DFT results

formula, symmetry, case, method, remark, result, experiment
BaScBO3F2, P-62c, -, PBEsol0, -, calculated direct band gap 8.132 eV, -
WMo2ReSe8, "Pmm2, orthorhombic", ε_biax = +1% in the (010) plane, optB86b-vdW, -, "near-Fermi-level density of states (DOS, window half-width ≈ 0.4 eV) 0.235 states/eV per atom", -
In2GaAlN4, P3m1, -, PBE0@PBE, -, calculated direct band gap 2.100 eV, -
ordered Mg0.5Cd0.5Se0.25Te0.75, "Fmm2, orthorhombic", ε_biax = +2.4% in the (001) plane, GGA-PBEsol, -, cell volume per atom 32.4 Å3/atom, -
YSc2In2N5, "Imm2, orthorhombic", "biaxially strained by +2% in the (001) plane, cell otherwise fixed", DFT-LDA, -, softest optical mode frequency at q = 0 (negative if unstable) 87.66 cm-1, -
BaPt5, P6/mmm, -, AM05, -, calculated electronic band gap 0.00 eV, -
WV2ReS8, "P-6m2, hexagonal", +3% [1-100]/[0001] shear strain, PBE+D3(BJ), -, mean nearest-neighbor separation 2.367 Å; minimum distance from W to its nearest neighbors 2.404 Å; longest W–neighbour distance in the first coordination sphere 2.407 Å, -
ordered W0.5Mo0.5S2, "P-6m2, hexagonal", ε_biax = -3% in the (0001) plane, PBE+D3(BJ), -, cell volume per atom 16.5 Å3/atom, -
high quartz (silicon dioxide), -, "biaxially strained by +3% in the (0001) plane, cell otherwise fixed", BKS (force field), -, strain energy Es 26.90 meV per atom; mean biaxial stress (tension positive) 9.950 GPa, -
ordered Hf0.6Zr0.4Se1.2Te0.8, "P3m1, trigonal", -, PBE+D3(BJ), -, cell volume per atom 25.9 Å3/atom, -
ordered Ta1.5Nb0.5TiC3, "C2, monoclinic", at a pressure of 10 GPa, r²SCAN, -, "near-Fermi-level density of states (DOS, window half-width ≈ 0.4 eV) 0.286 states/eV per atom", -
ordered Hf0.25Ti0.75O2, "Cmmm, orthorhombic", ε_biax = +3% in the (100) plane, GLLB-SC, doubtful, electron band mass 1.47 m0, -
AuCu, "Pmmn, orthorhombic", -, GGA-PBEsol, -, cell volume per atom 14.3 Å3/atom, AuCu (P4/mmm): volume 14.39 Å³/atom (diffraction)
AuSn8Sb, "C222, orthorhombic", "biaxially strained by +2.25% in the (001) plane, cell otherwise fixed", AM05, -, "near-Fermi-level density of states (DOS, window half-width ≈ 0.2 eV) 0.480 states/eV per atom", -
HfZrCl8, P2, +0.75% shear strain between [100] and [010], PBE+D3(BJ), -, calculated direct band gap 3.583 eV, -
ordered Ga0.5Al0.5P, "P3m1, trigonal", -, GGA-PBEsol, -, cell volume per atom 20.3 Å3/atom, -